Calculated properties

1. tetragonal ZrO2: RPBE (remark: of the electrons alone, at long wavelengths) refractive index 2.33, birefringence 0.182 [observed: ZrO2 (phase not stated): size of the birefringence 0.07; ZrO2 (tetragonal, P42/nmc): refractive index 2.05 (film, visible region, approximate)]
2. LiCaAlF6 (space group P-31c): r2SCANh formation energy -3.91 eV/atom
3. chalcopyrite CuFeS2: r2SCAN+D3 (remark: D3 may have made this false; in its own antiferromagnetic order) magnetic moment 0.00 μB/atom
4. Pb3BiV3O12 (space group Cc): PBE+D3 formation energy -1.94 eV/atom
5. Sn2P2Se6 (space group P21/c): r2SCAN+D3 formation energy -0.29 eV/atom
6. Zn2Te3O8 (space group C2/c): revPBE (remark: it relaxed far from the starting structure) volume 18.2 Å³/atom [observed: volume 14.82 Å³/atom (diffraction)]
7. Cs2MgGe3Se8 (space group P212121): HSE06 formation energy -0.83 eV/atom
8. Ca2Fe2O5 (space group Pnma): optB88-vdW bulk modulus 128 GPa
9. Eu2ZnGe2OS6 (space group P-421m), on the r2SCAN structure: PBE0 calculated band gap 2.59 eV [observed: band gap 2.35 eV (powder, diffuse reflectance)]
10. EuBiW2O9 (space group Pnma): RPBE magnetic moment 0.46 μB/atom
11. alpha-Co2SiO4: r2SCAN+U (remark: in its own antiferromagnetic order) magnetic moment 0.00 μB/atom
12. InF3 (space group R-3c), r2SCAN-optimized structure: CAM-B3LYP calculated least direct gap 9.61 eV [observed: band gap 8.2 eV]